Calculated properties

| compound | symmetry | system | functional | volume [Å³/atom] | experimental value |
|---|---|---|---|---|---|
| Li3TeS3Cl | R3m | - | r2SCAN+rVV10 | 22.5 | - |
| chromium monogermanide (CrGe) | Amm2 | - | r2SCAN | 16.2 | - |
| nordenskiöldine (B$_{2}$CaO$_{6}$Sn) | - | - | r2SCAN | 11.0 | volume 10.96 Å³/atom (diffraction) |
| Mn$_{4}$P$_{2}$RbSb | P4mm | - | r2SCAN+rVV10 | 21.9 | - |
| Mn2Ni3Ge3 | P63/mcm | no spin | r2SCAN | 12.4 | - |
| Hf$_{2}$O$_{6}$Sn | P2$_{1}$/c | - | r2SCAN | 11.7 | - |
| Al$_{2}$Np | Fd$\bar{3}$m | - | r2SCAN | 20.2 | - |
| CrRb$_{3}$S$_{4}$ | P$\bar{4}$2$_{1}$c | - | r2SCAN | 31.3 | - |
| DyNi4P2 | P42/mnm | - | PBE | 13.0 | - |
| Cs2GdAlTe4 | I-42m | - | r2SCAN+rVV10 | 39.1 | - |
| HfNiS$_{2}$ | P3m1 | spin-paired calculation | r2SCAN | 16.7 | - |
| AuPbZr$_{6}$ | Pm$\bar{3}$ | - | r2SCAN | 21.8 | - |
| C$_{4}$HgMnN$_{4}$S$_{4}$ | I$\bar{4}$ | - | r2SCAN | 20.4 | - |
| AgK$_{2}$Se$_{4}$V | Fddd | - | r2SCAN+rVV10 | 28.0 | volume 28.67 Å³/atom (diffraction) |
| cobalt(II) oxide (CoO) | P6$_{3}$/mmc | - | HSE06 | 9.6 | CoO (Fm-3m): volume 9.71 Å³/atom (diffraction) |
| S$_{2}$SmTl | R$\bar{3}$m | - | PBE | 27.7 | - |